DFT results

* ordered Ge0.75Si0.25 (space group R3m), -1.5% isotropic strain within the (0001) plane: DFT (PBEsol) lattice constant a 3.903 Å, lattice constant c 19.52 Å, density 4.759 g/cm³, mean distance to the nearest neighbour 2.397 Å, shortest distance from Si to its first shell of neighbours 2.391 Å, longest distance from Si to its first shell of neighbours 2.394 Å
* Cs2AgAlF6 (space group Fm-3m): DFT (PBEsol) lattice constant a 8.646 Å, density 5.289 g/cm³, mean distance to the nearest neighbour 2.149 Å [experimental value: a = 8.729 Å (cubic elpasolite, high-pressure form)]
* W2CO (space group P-6m2), at 15 GPa: DFT (PBEsol) lattice constant a 2.831 Å, lattice constant c 5.895 Å, density 16.06 g/cm³, mean distance to the nearest neighbour 2.161 Å, mean distance from the W site to its 6 nearest neighbours 2.203 Å
* InVO2Se2 (space group P-6m2): PBE+D3(BJ) lattice constant a 2.840 Å, lattice constant c 13.69 Å, density 6.178 g/cm³, mean distance to the nearest neighbour 2.414 Å
* zincblende zinc sulphide (space group F-43m): DFT (PBE) lattice constant a 5.452 Å, density 3.995 g/cm³, mean distance to the nearest neighbour 2.361 Å, shortest distance from Zn to its first shell of neighbours 2.361 Å, longest distance from Zn to its first shell of neighbours 2.361 Å [experimental value: a = 5.41 Å (quoted from Landolt-Börnstein), density 4.09 g/cm³ (β, 300 K)]
* NbReS4 (space group P-6m2): rev-vdW-DF2 lattice constant a 3.280 Å, lattice constant c 11.79 Å, density 6.155 g/cm³, mean distance to the nearest neighbour 2.436 Å, shortest distance from S to its first shell of neighbours 2.405 Å, longest distance from S to its first shell of neighbours 2.467 Å
* GeBi2S2Te2 (space group Imm2): DFT (PBE) lattice constant a 5.754 Å, lattice constant b 6.190 Å, lattice constant c 12.20 Å, density 6.193 g/cm³, mean distance to the nearest neighbour 2.674 Å
* Cs2MnS2 (space group Ibam): DFT-LDA lattice constant a 7.079 Å, lattice constant b 13.53 Å, lattice constant c 6.273 Å, density 4.255 g/cm³, mean distance to the nearest neighbour 2.796 Å [experimental value: a = 7.589, b = 13.781, c = 6.414 Å (diffraction, on the paper's own axes)]
* Mg3InGaO6 (space group R3m), -3% uniaxial deformation along [0001]: DFT (PBEsol) lattice constant a 3.358 Å, lattice constant c 39.42 Å, density 4.575 g/cm³, mean distance to the nearest neighbour 1.950 Å, shortest distance from O to its first shell of neighbours 1.893 Å, longest distance from O to its first shell of neighbours 2.191 Å
* CuO (space group P42/mmc): DFT (PBE) lattice constant a 2.946 Å, lattice constant c 5.159 Å, density 5.902 g/cm³, mean distance to the nearest neighbour 1.958 Å [experimental value: CuO (monoclinic, C2/c): density 6.4 g/cm³ (298 K)]
* V6Al16Pb7 (space group Fm-3m): DFT (PBE) lattice constant a 13.68 Å
* Ag3Cu3Sn2 (space group Pm): r2SCAN meta-GGA lattice constant a 4.860 Å, lattice constant b 4.438 Å, lattice constant c 6.168 Å, density 9.384 g/cm³, mean distance to the nearest neighbour 2.698 Å, β of the conventional cell 91.10 °
* Zn2InGaO5 (space group P63/mmc), +1.5% biaxial strain in the (0001) plane: DFT (PBE) lattice constant a 3.401 Å, lattice constant c 22.41 Å, density 5.849 g/cm³, mean distance to the nearest neighbour 2.007 Å, shortest distance from Zn to its first shell of neighbours 1.987 Å, longest distance from Zn to its first shell of neighbours 2.045 Å [experimental value: unstrained Zn2InGaO5 (P63/mmc): a = 3.291, c = 22.485 Å (single crystal, single-crystal XRD)]
* ordered Hf0.25Zr0.75N (space group P-3m1), under an applied pressure of 8 GPa: DFT (PBEsol) lattice constant a 3.123 Å, lattice constant c 21.52 Å, density 9.284 g/cm³, mean distance to the nearest neighbour 2.244 Å, shortest distance from Hf to its first shell of neighbours 2.232 Å, longest distance from Hf to its first shell of neighbours 2.233 Å
* SnCdS2 (space group P4mm), under an applied pressure of 1.5 GPa: rev-vdW-DF2 lattice constant a 4.982 Å, lattice constant c 3.683 Å, density 5.363 g/cm³, mean distance to the nearest neighbour 2.643 Å, shortest distance from Cd to its first shell of neighbours 2.591 Å, longest distance from Cd to its first shell of neighbours 2.591 Å
* fcc copper, +0.8% uniaxial deformation along [111]: DFT-LDA lattice constant a 3.528 Å, density 9.611 g/cm³, mean distance to the nearest neighbour 2.486 Å, shortest distance from Cu to its first shell of neighbours 2.486 Å, longest distance from Cu to its first shell of neighbours 2.503 Å, mean transverse strain -0.234 % [experimental value: unstrained Cu (cubic, Fm-3m): a = 3.61 Å, density 8.93 g/cm³ (298 K)]